compound  symmetry  functional  volume [Å³/atom]  experiment
niobium(V) bromide  P1̄  r²SCAN+rVV10  30.6  volume 30.28 Å³/atom (215 K, diffraction)
ordered Sr₀.₂₅Ca₀.₇₅Al₂  R3m  r²SCAN  21.8  -
FrYS₄  P4/nbm  r²SCAN+rVV10  25.8  -
LaRh₂Zn₄  P4₂/mnm  r²SCAN  17.0  -
BiMgTaO₅  P2₁/c  r²SCAN  15.1  -
NiPdIn2  P4/mmm  r²SCAN  16.3  -
ZnFe₂(AsO₄)₂(OH)₂  P2₁/c  r²SCAN+U  11.1  volume 10.94 Å³/atom (diffraction)
lanthanum aluminium oxide  P1̄  r²SCAN  15.2  LaAlO3 (Pm-3m): volume 11.08 Å³/atom (diffraction)
Ba₂Ca₂Bi₂S  I4/mmm  r²SCAN+rVV10  36.0  -
V₆RuGe  Pm3̄  r²SCAN  13.3  -
C₉H₁₁N₃O₂S  P1̄  r²SCAN+rVV10  9.2  -
ZrPd₃Au₃  P6₃/m  r²SCAN  16.8  -
Ti₃MoRh  Cmcm  r²SCAN  15.5  -
FeNi₉In₂  P4/mmm  r²SCAN  12.1  -
Ba2GdBiO6  C2/m  r²SCAN  16.2  -
Na₆GeBr₈  Fm3̄m  r²SCAN+rVV10  27.1  -
MnSbO₄  Pbcn  r²SCAN+U  11.1  -
Sc₃Mg₃IrGe₂  P6̄2m  r²SCAN  19.1  -
Eu₂AmMoO₆  P1̄  r²SCAN+U  14.2  -
RbCuPdF₅  Pnma  r²SCAN  15.1  volume 16.70 Å³/atom (diffraction)
Hf2Zr4Ga3C3  C2/c  r²SCAN  16.7  -
Mg2Al  C2/m  r²SCAN  20.3  -
CsRbCo₂Br₈  P1̄  r²SCAN+U+rVV10  35.2  -
Mn₅Co₆Sb  Immm  r²SCAN  12.1  -
LiSr₂Nb₃O₁₀  C2  r²SCAN  13.4  -
YTaCo₂  P4/mmm  r²SCAN  16.7  -
Na₂Li₂SrBi₂  R3̄m  r²SCAN+rVV10  27.7  -
Mg₂Pd₅ZnB₂  P4/mbm  r²SCAN  13.4  -
Ba₂SrAs₄  Fdd2  r²SCAN+rVV10  31.4  -
Y5Sb2  C2/c  r²SCAN+rVV10  29.7  -
Ba₂NpMoO₆  C2/m  r²SCAN+U  15.2  -
ordered ScIn₀.₅Al₀.₅  I4/mmm  r²SCAN  20.8  -